Formula, Space group, Case, Theory, Volume [Å³/atom], experiment
ordered BeTe0.75Se0.25, #115, -, DFT-r2SCAN, 21.2, -
LiSi2P3, #36, -, LAK, 19.4, -
Mg2HgZn2Se5, #119, -, r2SCAN+rVV10, 25.1, -
Na2PtTe2, #36, -, r2SCAN+rVV10, 26.8, -
Mn2Al, #139, nonmagnetic calculation, DFT-r2SCAN, 11.3, -
Cu5O2(AsO4)2, P-1, -, HSEsol, 11.3, -
olivine-type Na2BeF4, -, -, DFT-r2SCAN, 12.3, volume = 12.49 Å³/atom (diffraction)
Ti4TaRe, #12, -, DFT-r2SCAN, 16.6, -
Zn2Sn2SbAs3, #5, -, r2SCAN+rVV10, 26.4, -
ZnNi2O4, I41/a, -, r2SCAN+U, 9.8, -
Ca3LaCr2Ti2O12, #6, -, r2SCAN+U, 11.2, -
CaB2C6, #38, -, DFT-r2SCAN, 11.4, -
ordered ScTe0.25S0.75, #65, nonmagnetic calculation, DFT-r2SCAN, 19.6, -
stannite Cu2CdSiTe4, #121, -, HSE06+D3, 26.8, -
Li2W2O7, #2, -, DFT-r2SCAN, 12.4, volume = 12.26 Å³/atom (diffraction)
Fe4Ti2O9, #1, -, DFT-r2SCAN, 10.2, -